Compound; Space group; Theory; Shear modulus [GPa]; Tensile modulus [GPa]; measured
Sn4Te3Se; P2/c; r2SCAN+rVV10; 28; 69; -
orthorhombic Mo2C; -; r2SCAN; 156; 401; shear modulus = 139 GPa (ultrasonic pulse-echo), Young's modulus = 351 GPa (ultrasonic pulse-echo)